compound  space group  system  functional  remark  result  experimental value
YScTe  P4/nmm  -  rSCAN  doubtful: the average over energy may be far from the value at the Fermi level itself, and can even change the other way  density of states within about 0.2 eV of the Fermi level 0.883 states/eV per atom  -
AgCu₂SbTe₄  I4̄2m, tetragonal  -0.75% biaxial strain in the (110) plane  r²SCAN+D3(BJ)  -  density of states within about 0.2 eV of the Fermi level 0.144 states/eV per atom; energy relative to the unstrained cell 0.889 meV/atom; mean in-plane stress, positive in tension -0.656 GPa  -
Mg2AuAg  Fm-3m  started as Fm-3m  r2SCAN  -  density of states within about 0.2 eV of the Fermi level 0.257 states/eV per atom; mean Fermi velocity 13.33 10⁵ m/s; Drude plasma energy (mean over directions) 8.352 eV; resistivity times mean free path, ρλ (mean over directions) 9.606 10⁻¹⁶ Ω m²  -
AgSn₂  I4/mcm, tetragonal  on the lattice of AgIn2  r²SCAN+SOC  -  density of states within about 0.2 eV of the Fermi level 0.378 states/eV per atom  -
Hf₂Nb₂CN₂  Imm2, orthorhombic  -  r2SCAN  -  density of states within about 0.2 eV of the Fermi level 0.353 states/eV per atom  -
HfTaNbC₃  I4mm, tetragonal  -  HSE06  -  density of states within about 0.2 eV of the Fermi level 0.262 states/eV per atom  -
PbGe9  I-4m2  -  optPBE-vdW  -  density of states within about 0.2 eV of the Fermi level 0.121 states/eV per atom  -
corundum divanadium trioxide  R3̄c, rhombohedral  -3% biaxial strain in the (10-10) plane  optB88-vdW+U  -  density of states within about 0.2 eV of the Fermi level 0.213 states/eV per atom; spin polarisation near the Fermi level 100 %; largest spin moment on one atom 1.925 μB  unstrained V2O3 (R-3c): ordered moment 1.2 μB (for V)
Co₂AlSi₂  P3̄m1, trigonal  -  LDA  -  density of states within about 0.2 eV of the Fermi level 0.280 states/eV per atom  -
W₂Mo₃  R3̄m, rhombohedral  -  LDA (VWN)  -  density of states within about 0.2 eV of the Fermi level 0.546 states/eV per atom  -
L12 Ni₃Sn  Pm3̄m, cubic  -  MGGAC  -  density of states within about 0.2 eV of the Fermi level 0.670 states/eV per atom; mean Fermi velocity 1.576 10⁵ m/s  -
Rh₃PtGa₂  P2/m, monoclinic  -  HSE06  -  density of states within about 0.2 eV of the Fermi level 0.475 states/eV per atom  -
cubic lanthanum iron oxide  Pm3̄m, cubic  -  BLYP  -  density of states within about 0.2 eV of the Fermi level 0.462 states/eV per atom; spin polarisation near the Fermi level -53.60 %; largest spin moment on one atom 2.979 μB  LaFeO3 (orthorhombic perovskite, Pnma): ordered moment 4.6 μB (for Fe)
ScHfRuCu  F-43m  -  HSE06  -  density of states within about 0.2 eV of the Fermi level 0.414 states/eV per atom; mean Fermi velocity 6.182 10⁵ m/s  -
ZrNi₅As  P4/mmm, tetragonal  -  OFR2  -  density of states within about 0.2 eV of the Fermi level 0.477 states/eV per atom  -
AgCuAl  Fmmm, orthorhombic  -  PBEsol  -  density of states within about 0.2 eV of the Fermi level 0.330 states/eV per atom; Drude plasma energy (mean over directions) 7.161 eV; resistivity times mean free path, ρλ (mean over directions) 9.670 10⁻¹⁶ Ω m²  -
LuPtP  P6̄m2, hexagonal  -  MS0  -  density of states within about 0.2 eV of the Fermi level 0.333 states/eV per atom; mean Fermi velocity 6.401 10⁵ m/s  -
Ta₈Hg  I4/mmm, tetragonal  -  LDA  -  density of states within about 0.2 eV of the Fermi level 0.850 states/eV per atom  -
Sr₂In₃Sn  Cm, monoclinic  -  r²SCAN+SOC  -  density of states within about 0.2 eV of the Fermi level 0.373 states/eV per atom  -
Li₂PdIn  F4̄3m, cubic  -  r2SCAN  -  density of states within about 0.2 eV of the Fermi level 0.352 states/eV per atom; mean Fermi velocity 9.370 10⁵ m/s; Drude plasma energy (mean over directions) 7.350 eV; resistivity times mean free path, ρλ (mean over directions) 9.023 10⁻¹⁶ Ω m²  -
ScLaCuGa  F4̄3m, cubic  -  HSE06  -  density of states within about 0.2 eV of the Fermi level 0.586 states/eV per atom; mean Fermi velocity 3.402 10⁵ m/s; shear modulus (Hill average) 29.29 GPa; Young's modulus (Hill average) 76.65 GPa; elastic constant C11 104.0 GPa; elastic constant C12 48.00 GPa  -
WOF₃  Cmcm, orthorhombic  +1.6% biaxial strain in the (100) plane  HISS+SOC  -  density of states within about 0.2 eV of the Fermi level 0.166 states/eV per atom  -
SrCdSi  P6₃/mmc, hexagonal  -  SCAN  -  density of states within about 0.2 eV of the Fermi level 0.186 states/eV per atom  -
ScRhCuZn  F4̄3m, cubic  -  LAK  -  density of states within about 0.2 eV of the Fermi level 0.559 states/eV per atom; mean Fermi velocity 5.297 10⁵ m/s  -